| crystal | space group | system | theory | remark | V/N [Å³/atom] | experiment |
|---|---|---|---|---|---|---|
| rhombohedral LaCuO₃ | - | under uniaxial strain of -2% in the [0001] direction | r2SCAN meta-GGA | - | 11 | unstrained LaCuO3 (R-3c): volume 11.54 Å³/atom (diffraction) |
| FePd8Cu2 | C2/m | -2% biaxial strain in the (001) plane | MACE-MPA-0 (machine-learned potential) | - | 14 | - |
| rhombohedral RbK₄AgAs₂ | R-3m | - | HSE06 hybrid DFT | - | 34 | - |
| tetragonal MnAl₂ | P4/mmm | - | MACE-MPA-0 (machine-learned potential) | - | 16 | - |
| trigonal KCrS₂O₈ | P-3 | - | MACE-MPA-0 (machine-learned potential) | - | 14 | - |
| rhombohedral Mo₃Ru₃Ga₂ | R3m | (0001) plane strained biaxially by +1% | r2SCAN meta-GGA | - | 15 | - |
| tetragonal MnCo₂Ni | P4/mmm | - | PET-OMat-S (machine-learned potential) | not the ground state | 11 | - |
| Li2HfF6 | P-31m | at 3 GPa | r2SCAN+SOC | - | 10 | Li2HfF6 (P-31m) at ambient pressure: volume 11.06 Å³/atom (293 K, diffraction) |
| monoclinic TiSn₃S₄Te₄ | C2 | - | PET-MAD-S 1.6 (machine-learned potential) | - | 28 | - |
| trigonal Cs₂AlF₆ | P-3m1 | external pressure of 15 GPa | PET-MAD-S 1.6 (machine-learned potential) | - | 13 | - |
| MoP2 | Cmc21 | at 3 GPa | r2SCAN+rVV10 | - | 14 | - |
| tetragonal Ra₂Sr₂SiGe | P-4m2 | - | HSE12s | - | 43 | - |